Computed values

Experimentally, HfO2 (monoclinic, P21/c) has a smallest direct gap of 5.61 eV (powder, 300 K, diffuse reflectance).
Task: estimate the HSE result for HfO2 (space group P42/nmc).
Answer: calculated minimum direct band gap 6.308 eV

Q: What does GGA-PBEsol give for PtNiCu2 (space group Cm)?
A: The formation energy from the elements is -0.05 eV per atom.

Q: What does PBE+D3(BJ) give for Al2S2Se (space group P-3m1)?
A: The me* is 0.24 m₀.

Task: estimate the r²SCAN result for Ba2AlTaO6 (barium aluminum tantalum oxide) (space group Fm-3m).
Answer: me* 0.93 m₀

Q: What does GGA-PBEsol give for NbVO5 (niobium vanadium oxide) (space group Cm)?
A: The calculated minimum direct band gap is 1.915 eV.

Q: What does MACE-MPA-0 (machine-learned potential) give for BaCuTiO4 (barium copper titanium oxide) (space group I4mm) (at 6 GPa)?
A: The V/N is 12.6 A^3/atom.

Q: What does GGA-PBEsol give for PbSnSeTe (space group P4/mmm) (+3.6% shear strain between [110] and [001])?
A: The strain energy Es is 1.909 meV atom⁻¹ and the shearing stress is 0.565 GPa.

Q: What does MACE-MPA-0 (machine-learned potential) give for MnZnAl4Te8 (manganese zinc aluminum telluride) (space group C2)?
A: The compression modulus is 34 GPa.

Task: estimate the PET-MAD-S 1.6 (machine-learned potential) result for ZnSO4 (space group Pnma) (-1% biaxial strain in the (100) plane).
Answer: strain energy Es 0.806 meV atom⁻¹ and mean in-plane normal stress in the tension-positive convention -1.117 GPa

Q: What does HSE06@PBE give for HfSnSi2O8 (space group I-4m2) (-1.2% biaxial strain in the (001) plane)?
A: The calculated bandgap is 4.56 eV.

Q: What does GGA-PBEsol give for an ultrathin sheet of CaH2O2 (on the lattice of CdH2O2)?
A: The me* is 0.75 m₀.

Q: What does GGA-PBEsol give for WSiC2 (space group R3m)?
A: The formation energy from the elements is 0.30 eV per atom.